| formula | symmetry | system | theory | remark | volume [Å³/atom] | experiment |
|---|---|---|---|---|---|---|
| BeHgPbSe4 | I-4 | - | PBEsol+D3(BJ) | - | 24.9 | - |
| HfPtGe | Pnma | - | r2SCAN+SOC | - | 16.7 | - |
| ordered LaIr2Ge0.5Sn1.5 | P-4m2 | - | PET-MAD-S 1.6 (machine-learned potential) | - | 21.1 | - |
| CuCoP2O7 | C2 | at 8 GPa | MACE-MPA-0 (machine-learned potential) | - | 10.6 | CuCoP2O7 (P1) at ambient pressure: volume 10.79 Å³/atom (293 K, diffraction) |
| CrMnPt6 | P4/mmm | -1% biaxial strain in the (110) plane | SevenNet-0 (machine-learned potential) | - | 15.2 | - |
| NaLuTe2 | R-3m | - | CAM-B3LYP+SOC | - | 31.2 | - |
| MgHg5S6 | C222 | - | DFT-PBEsol | doubtful | 25.0 | - |
| NiHf | R-3m | - | mBEEF | - | 16.5 | - |
| CaMg5As4 | P-3m1 | +1% biaxial strain in the (0001) plane | DFT-PBEsol | - | 22.3 | - |
| Mn14CrCo | P4/mmm | at 12 GPa | MEAM (force field) | - | 11.5 | - |
| Sc4FeZnAlGa | R3m | - | DFT-r2SCAN | - | 17.8 | - |
| rhombohedral In2O3 | - | -1.5% uniaxial strain along [1-100] | PET-MAD-S 1.6+D3(BJ) (machine-learned potential) | - | 12.6 | unstrained In2O3 (R-3c): volume 12.61 Å³/atom (diffraction) |
| Sr2Pd4As3Pb | P-4m2 | -2.25% biaxial strain in the (110) plane | DFT-PBEsol | - | 20.3 | - |
| In2S3 | R-3c | - | DFT-PBEsol | - | 22.0 | volume 21.83 Å³/atom (diffraction) |
| TiS2 | P4_2/nmc | - | DFT (LDA) | - | 22.2 | TiS2 (C2/m): volume 39.12 Å³/atom (diffraction) |
| Sr3MgO | Pm-3m | - | r2SCAN+rVV10 | - | 29.6 | - |
| Rh4NiSi2 | R-3m | - | DFT-HSE06 | - | 13.1 | - |
| In3S4 | Fd-3m | - | DFT-HSE06 | - | 24.1 | volume 22.02 Å³/atom (diffraction) |
| CsCdP3O6 | R3 | - | MACE-MPA-0 (machine-learned potential) | - | 18.5 | - |
| ZrSi3CGe3 | P3m1 | - | DFT-PBEsol | - | 19.6 | - |
| ordered Ba0.5Ca0.5InBi2 | Imma | - | DFT-PBEsol | - | 30.6 | - |
| TaCo5Al4 | P4/mmm | - | MACE-MPA-0 (machine-learned potential) | - | 12.1 | - |
| UPd5Al2 | I4/mmm | - | DFT (LDA) | - | 15.2 | - |
| Co2AuSn | P4/mmm | - | DFT-PBEsol | - | 14.0 | - |